DFT results

AgCu<sub>2</sub>PS<sub>4</sub> (Pmn2<sub>1</sub>), -0.8% biaxial strain in the (001) plane
functional: PBEsol
remark: doubtful
orientationally averaged electronic relative permittivity ε<sub>r</sub>,∞: 9.380
direction-averaged n(0): 3.063

InGaPAs (P3m1), +1.6% biaxial strain in the (10-10) plane, other dimensions held
functional: r2SCAN
strain energy: 6.361 meV/atom
mean in-plane stress σ<sub>∥</sub> (positive = tensile): 2.531 GPa

NiCu<sub>2</sub>Ag (P2/m)
functional: r2SCAN
density of electronic states g(E) within roughly 0.4 eV on either side of the Fermi level: 0.562 states/eV per atom
spin polarisation near the Fermi level: -39.83 %
largest atomic spin magnetic moment: 0.510 μ_B

K<sub>2</sub>CdSnS<sub>4</sub> (I-42m), +1.5% biaxial strain in the (110) plane
functional: BLYP
computed E<sub>gap</sub>: 2.16 eV
experiment: unstrained K2CdSnS4 (monoclinic): band gap = 2.2 eV

Hg<sub>4</sub>SSe<sub>3</sub> (P-4m2)
functional: Stillinger-Weber (force field)
remark: without LO-TO splitting
highest Γ-point phonon frequency: 336 1/cm

AgGaSeTe (Cc)
functional: PBEsol
formation energy from the elements: -0.31 eV per atom

Mg<sub>3</sub>SSe<sub>2</sub> (P3m1)
functional: HSE06
cell volume per atom: 25.0 Å³/atom

HfRuCoP2 (I-4m2)
functional: r2SCAN
formation energy from the elements: -0.79 eV per atom

ZrVB<sub>4</sub> (Immm)
functional: optB88-vdW
density of electronic states g(E) within roughly 0.2 eV on either side of the Fermi level: 0.400 states/eV per atom

BaCo2GeP (I4mm)
functional: r2SCAN
formation energy from the elements: -0.62 eV per atom

In4As3Sb (R3m), -1% biaxial strain in the (0001) plane
functional: PBEsol+D3(BJ)
computed E<sub>gap</sub>: 0.00 eV

BaAg<sub>2</sub>O<sub>2</sub> (I4<sub>1</sub>/amd)
functional: HSE06
computed E<sub>gap</sub>: 3.09 eV

ZrHfRu<sub>2</sub> (Fm-3m)
functional: HISS
cell volume per atom: 16.9 Å³/atom

PbSc<sub>2</sub>RuO<sub>6</sub> (R3)
functional: r2SCAN
remark: without LO-TO splitting
highest Γ-point phonon frequency: 628 1/cm

ZrSnPt3Se10 (P3m1), at 6 GPa
functional: r²SCAN+D3(BJ)
cell volume per atom: 20.4 Å³/atom

Ga<sub>2</sub>Y<sub>2</sub>BN<sub>5</sub> (Imm2)
functional: PBEsol
formation energy from the elements: -0.61 eV per atom

Pb<sub>3</sub>CdSSe<sub>3</sub> (Imm2)
functional: LDA
remark: doubtful
electron effective mass m*: 0.17 mₑ

AgZn<sub>2</sub>InS<sub>4</sub> (I-42m)
functional: PBEsol
c<sub>13</sub>: 62.13 GPa
c<sub>33</sub>: 93.53 GPa
c<sub>44</sub>: 33.75 GPa
Hill-averaged Poisson ratio: 0.348
polycrystalline P-wave velocity: 4.696 km s⁻¹
shear sound speed (polycrystalline): 2.265 km s⁻¹

BaCo<sub>2</sub>Sb<sub>2</sub> (I4/mmm)
functional: PBEsol
remark: without LO-TO splitting
highest Γ-point phonon frequency: 233 1/cm

In<sub>3</sub>Ga<sub>2</sub>As<sub>5</sub> (R3m), on the lattice of In3Ga2P5
functional: r2SCAN
mean nearest-neighbour distance: 2.443 Å
average distance from the As site to its 4 nearest neighbors: 2.484 Å

Sc<sub>2</sub>VC<sub>2</sub> (C2/c)
functional: PBEsol+DMFT
computed E<sub>gap</sub>: 0.00 eV

CsCl-type RuSi, +3.38% shear strain between [110] and [001]
functional: HISS
softest optical mode frequency at q = 0 (negative if unstable): 190.5 1/cm

Li<sub>2</sub>AgAl (F-43m)
functional: rev-vdW-DF2
cell volume per atom: 15.6 Å³/atom
experiment: volume = 16.00 Å³/atom (diffraction)

CaLaNi<sub>2</sub>Si<sub>4</sub> (Amm2)
functional: r²SCAN+rVV10
cell volume per atom: 17.2 Å³/atom